{"compound": "vanadium niobium phosphide (VNbP₂)", "space_group": "Pmc2₁, No. 26", "method": "DFT (PBEsol)", "Debye temperature (elastic) [K]": 599.5}
{"compound": "lithium sodium tantalum oxide (Li₂NaTa₃O₉)", "space_group": "P3̄m1, No. 164", "method": "MACE-MPA-0+D3(BJ) (machine-learned potential)", "cell volume per atom [Å^3/atom]": 12.4}
{"compound": "PbSbO2I", "space_group": "P21/m", "experiment": "PbSbO2I (alloy, I4/mmm): band gap = 2.48 eV (UV/Vis diffuse reflectance)", "method": "HSE06 hybrid DFT", "computed electronic band gap [eV]": 3.04}
{"compound": "Mo-Co-Au compound MoCo₂Au₂", "space_group": "P3̄m1, No. 164", "method": "r2SCAN meta-GGA", "enthalpy of formation [eV atom⁻¹]": 0.27}
{"compound": "BeTlAlSe4", "space_group": "I-4", "method": "BEEF-vdW", "enthalpy of formation [eV atom⁻¹]": -0.57}
{"compound": "half-Heusler TaFeSb", "system": "+1.6% (111) biaxial strain", "method": "r²SCAN+rVV10", "cell volume per atom [Å^3/atom]": 17.5}
{"compound": "zirconium(IV) selenide", "space_group": "P2₁/m, No. 11", "method": "DFT (PBEsol)", "cell volume per atom [Å^3/atom]": 22.5}
{"compound": "sodium lithium cadmium oxide (NaLiCdO₂)", "space_group": "P3m1, No. 156", "method": "r2SCAN meta-GGA", "computed electronic band gap [eV]": 1.48}
{"compound": "Ga6P2As3Sb", "space_group": "P-4m2", "method": "AK13", "computed electronic band gap [eV]": 1.31}
{"compound": "Mn-Fe-Pt compound MnFe₂Pt", "space_group": "I4/mmm, No. 139", "system": "keeping the MnFe₂Ni lattice", "method": "r2SCAN meta-GGA", "remark": "doubtful: it relaxed to a cell whose proportions differ from the given one's by over 8%", "lowest zone-center optical phonon frequency (negative if imaginary) [cm^-1]": 164.3}
{"compound": "cesium barium tin telluride (Cs₂BaSn₂Te₄)", "space_group": "C2/m, No. 12", "method": "optB88-vdW", "cell volume per atom [Å^3/atom]": 43.3}
{"compound": "MgBe3Se4", "space_group": "P-43m", "method": "DFT-LDA", "extraordinary minus ordinary refractive index": 0.000}
{"compound": "yttrium gold sulfide (YAuS₂)", "space_group": "R3̄m, No. 166", "method": "HSE06 hybrid DFT", "computed electronic band gap [eV]": 2.84}
{"compound": "Cu2Sn2AsBiSb2", "space_group": "C2", "method": "DFT-LDA", "remark": "doubtful: it relaxed to a cell whose proportions differ from the given one's by over 8%", "lowest zone-center optical phonon frequency (negative if imaginary) [cm^-1]": 46.18}
{"compound": "Zr₂PtS₂Se₄", "space_group": "P3m1, No. 156", "method": "HSE06 hybrid DFT", "computed electronic band gap [eV]": 0.68}
{"compound": "gallium aluminum nitride (GaAl₂N₃)", "space_group": "P3̄m1, No. 164", "system": "shear strain of +1.2% between the [0001] and [11̄00] directions", "method": "r2SCAN meta-GGA", "strain energy per atom [meV per atom]": 0.690, "tangential stress [GPa]": 2.106}
{"compound": "SnSb4Te7", "space_group": "P-3m1", "method": "DFT-LDA", "G_VRH [GPa]": 28.50, "E_Hill [GPa]": 70.43, "elastic tensor component C11 [GPa]": 87.91, "elastic tensor component C12 [GPa]": 21.44, "elastic tensor component C13 [GPa]": 31.25, "elastic tensor component C33 [GPa]": 59.42}
{"compound": "Mg₃ZnSeTe₃", "space_group": "R3m, No. 160", "method": "DFT (PBEsol)", "cell volume per atom [Å^3/atom]": 30.1}
{"compound": "Rb₅AgO₂Te", "space_group": "P4/mmm, No. 123", "method": "r2SCAN meta-GGA", "conduction-band effective mass [m0]": 0.60}
{"compound": "barium gold phosphide (BaAu₂P₄)", "space_group": "I4/mmm, No. 139", "experiment": "BaAu2P4 (Fddd): volume = 22.54 Å³/atom (293 K, diffraction)", "method": "BEEF-vdW", "cell volume per atom [Å^3/atom]": 22.6}
{"compound": "Hg2CdSeTe2", "space_group": "Cm", "method": "r2SCAN meta-GGA", "enthalpy of formation [eV atom⁻¹]": -0.34}
{"compound": "rubidium iridium selenide (RbIrSe₂)", "space_group": "R3m, No. 160", "method": "HSE06 hybrid DFT", "computed minimum direct energy gap [eV]": 2.125}
{"compound": "La-Ag-Au compound LaAg₃Au", "space_group": "Imm2, No. 44", "method": "PET-OMat-S (machine-learned potential)", "enthalpy of formation [eV atom⁻¹]": -0.33}
{"compound": "Ca3N2", "space_group": "P-3m1", "method": "r2SCAN meta-GGA", "lowest zone-center optical phonon frequency (negative if imaginary) [cm^-1]": 125.3}